Computed values

| Crystal | Symmetry | System | Theory | Remark | Result | experimental value |
|---|---|---|---|---|---|---|
| BaScSiF | P4/nmm | -0.75% biaxial strain in the (100) plane | optB88-vdW | - | theoretical smallest direct gap 0.546 eV | - |
| Sc3SeS2 | Immm | - | AM05 | - | density of states within about 0.2 eV of the Fermi level 0.527 states/eV per atom | - |
| TaPtCuAl | F-43m | - | PBEsol | - | density of states within about 0.2 eV of the Fermi level 0.493 states/eV per atom; mean Fermi velocity 4.682 10⁵ m/s; shear modulus (Hill average) 36.69 GPa; Young's modulus (Hill average) 103.8 GPa; elastic constant C11 219.8 GPa; elastic constant C12 195.9 GPa | - |
| BaAgSn | P-6m2 | - | WC | - | volume 29.6 Å³ per atom | - |
| NaHClBr | Cm | - | r2SCAN | - | lattice constant a 7.596 Å; lattice constant b 4.391 Å; lattice constant c 6.671 Å; density 2.251 g/cm³; mean distance to the nearest neighbour 1.904 Å; β of the conventional cell 112.5 ° | - |
| KNa2BiO4 | I-42m | - | HSE06 | - | volume 17.3 Å³ per atom | - |
| Sr4BaTe5 | I4/mmm | - | MACE-MPA-0 (machine-learned potential) | - | shear modulus (Hill average) 21.10 GPa; Young's modulus (Hill average) 52.23 GPa; elastic constant C11 59.53 GPa; elastic constant C12 28.77 GPa; elastic constant C13 11.08 GPa; elastic constant C33 77.72 GPa | - |
| rhombohedral LaFeO<sub>3</sub> | R-3c | under uniaxial strain of -1% in the [0001] direction | HSE12 | - | magnetic moment 1.00 μB per atom | unstrained LaFeO3 (orthorhombic perovskite, Pnma): saturation moment per atom 0.0088 μB (single crystal, in a saturating field, weak ferromagnetic moment of canted antiferromagnet, bulk) |
| ordered Sn<sub>0.25</sub>Ge<sub>0.75</sub>Pb<sub>2</sub> | P3m1 | - | PET-MAD-S 1.6 (machine-learned potential) | - | lowest optical phonon at the zone centre (negative if imaginary) 12.63 cm⁻¹ | - |
| PtCu<sub>2</sub>Al | P4/mmm | using the NiCu<sub>2</sub>Al cell parameters | vdW-DF3-opt1 | - | density of states within about 0.2 eV of the Fermi level 0.371 states/eV per atom; mean Fermi velocity 6.570 10⁵ m/s | - |
| Mg<sub>2</sub>AgInSe<sub>4</sub> | I-42m | under 2 GPa | PBEsol | doubtful | static dielectric constant 9.0 | - |
| Hg<sub>4</sub>Zn<sub>3</sub>Se<sub>2</sub>Te<sub>5</sub> | R3m | +2.4% (11-20) biaxial strain, out-of-plane dimension fixed | r2SCAN | - | energy relative to the unstrained cell 11.17 meV/atom; mean in-plane stress, positive in tension 2.297 GPa | - |
| CsRbN3I | P4212 | - | HSE06 | - | theoretical band gap 5.17 eV | - |
| Sr<sub>4</sub>GeS<sub>5</sub> | I4 | - | PBEsol | - | electron effective mass 0.44 electron masses | - |
| NbTa<sub>5</sub>C<sub>6</sub> | P-3m1 | - | PBEsol | - | phonon-limited resistivity at 300 K 17.3 μΩ cm | - |
| Ti<sub>2</sub>NbAl<sub>5</sub> | Pmmm | - | HSE06 | - | theoretical band gap 0.00 eV | - |
| Ga<sub>4</sub>AlAs<sub>3</sub>N<sub>2</sub> | C2 | under 4 GPa | HSE06 | without LO-TO splitting | highest zone-center phonon 625 cm⁻¹ | - |
| Hf3VP4 | P3m1 | - | SevenNet-l3i5 (machine-learned potential) | - | lowest optical phonon at the zone centre (negative if imaginary) 72.38 cm⁻¹ | - |
| BaCuZnSn | R3m | - | SevenNet-0 (machine-learned potential) | - | formation energy -0.32 eV per atom | - |
| MgCdSSe | P3m1 | +1% biaxial strain in the (0001) plane | PET-MAD-S 1.6+D3(BJ) (machine-learned potential) | - | volume 25.6 Å³ per atom | - |
| cubic perovskite KTaO<sub>3</sub> | - | - | HLE16 | - | theoretical band gap 2.13 eV | band gap 3.5 eV (powder, diffuse reflectance) |
| Zn4SSeTe2 | Cm | - | LDA | - | volume 23.2 Å³ per atom | - |
| K<sub>2</sub>AuH | R-3m | - | PET-MAD-S 1.6 (machine-learned potential) | - | bulk modulus 14 GPa | - |
| K<sub>2</sub>SrTa<sub>2</sub>O<sub>7</sub> | I4/mmm | under 6 GPa | DSH | - | theoretical band gap 5.11 eV | K2SrTa2O7 (I4/mmm) at ambient pressure: band gap 3.8 eV (powder, diffuse reflectance) |